Simulation summary

Nb<sub>3</sub>MoS<sub>8</sub> in No. 160, +1.5% equibiaxial strain in (0001) | GFN1-xTB (tight binding) | volume: 16.6 Å³ per atom
K<sub>2</sub>S<sub>2</sub>O<sub>5</sub> in No. 11, -2.25% equibiaxial strain in (001) | PBEsol | energy relative to the unstrained cell: 2.874 meV/atom | mean in-plane stress, positive in tension: -1.083 GPa
La<sub>2</sub>Ir in No. 58 | PBEsol | resistivity at 300 K: 62.6 μΩ cm
PtRuAl2 in Fm-3m | r²SCAN | energy of formation: -0.99 eV per atom
Mo (molybdenum) in No. 229, +1.6% equibiaxial strain in (110) | LDA | volume: 15.4 Å³ per atom [expt.: unstrained Mo (Im-3m): volume 15.58 Å³/atom (diffraction)]
YCr<sub>2</sub>SiP in No. 107 | r²SCAN (remark: not the ground state) | density: 5.190 g/cm³ | mean distance to the nearest neighbour: 2.511 Å | lattice constant a: 3.983 Å | lattice constant c: 10.16 Å | mean distance from the Cr site to its 4 nearest neighbours: 2.381 Å
tetragonal lanthanum orthovanadate, uniaxially strained by +2% along [001] | PBEsol (remark: without LO-TO splitting) | top optical phonon: 865 cm⁻¹ [expt.: unstrained LaVO4 (monazite, P21/c): highest zone-centre phonon 881 cm⁻¹ (infrared)]
MgHgSiGeP4 in I-4 | PBEsol | elastic constant C33: 99.46 GPa | elastic constant C44: 47.35 GPa | highest zone-centre vibration of the computed cell: 466.2 cm⁻¹ | energy of mixing from MgHgSi2P4 and MgHgGe2P4 in the I-4 structure: -0.143 meV/atom | Poisson's ratio (Hill average): 0.298 | longitudinal speed of sound in a polycrystal: 5.316 km/s
BaAg<sub>2</sub>As<sub>2</sub> in No. 139 | r²SCAN | density of states within about 0.2 eV of the Fermi level: 0.335 states/eV per atom
Cd<sub>3</sub>SnS<sub>2</sub>Se<sub>2</sub> in No. 65 | r²SCAN (remark: without LO-TO splitting) | top optical phonon: 217 cm⁻¹
TaHf2Mo3Al2 in C2 | PBEsol | energy of formation: -0.15 eV per atom
Hf4Ga3Si5 in Cm | PET-OMat-S (machine-learned potential) | lowest optical phonon at the zone centre (negative if imaginary): 85.46 cm⁻¹
NbPd in No. 129 | r²SCAN | volume: 16.5 Å³ per atom
NaZnCl<sub>3</sub> in No. 148, lattice parameters set to NaMnCl<sub>3</sub> values | HSE06 | lowest optical phonon at the zone centre (negative if imaginary): 57.53 cm⁻¹
Mg<sub>2</sub>HgZn<sub>3</sub>Se<sub>6</sub> in No. 156 | HSE06 | mean electron mass: 0.13 electron masses
ordered MgS<sub>0.5</sub>Se<sub>0.5</sub> in No. 166, -1% equibiaxial strain in (0001) | HSE06 | theoretical band gap: 2.84 eV
Ba2Ag in Amm2 | r²SCAN | density of states within about 0.2 eV of the Fermi level: 0.869 states/eV per atom | mean Fermi velocity: 3.487 10⁵ m/s | Drude plasma energy (mean over directions): 2.798 eV | resistivity times mean free path, ρλ (mean over directions): 27.45 10⁻¹⁶ Ω m²
Cu<sub>3</sub>Sn in No. 139 | HSEsol | density of states within about 0.2 eV of the Fermi level: 0.175 states/eV per atom | mean Fermi velocity: 11.77 10⁵ m/s
high-pressure clinoenstatite (magnesium metasilicate), at 2 GPa | r²SCAN | lowest optical phonon at the zone centre (negative if imaginary): 171.6 cm⁻¹
InTaSe<sub>4</sub> in No. 13, uniaxially strained by +1% along [100] | r²SCAN | density of states within about 0.4 eV of the Fermi level: 0.125 states/eV per atom | energy relative to the unstrained cell: 0.404 meV/atom | uniaxial stress, positive in tension: 0.567 GPa
tetragonal CoCu2O4Sr in P4/mmm | PBEsol | volume: 12.9 Å³ per atom
Se<sub>2</sub>S in No. 5, -0.5% equibiaxial strain in (010) | HSE06+D3 | theoretical smallest direct gap: 2.936 eV
AsPO<sub>2</sub>F<sub>6</sub> in No. 2, at 4 GPa | r2SCAN+D3(BJ) | lowest optical phonon at the zone centre (negative if imaginary): 60.15 cm⁻¹
Ag<sub>2</sub>ScGaSSe<sub>3</sub> in No. 1 | LAK | theoretical band gap: 1.98 eV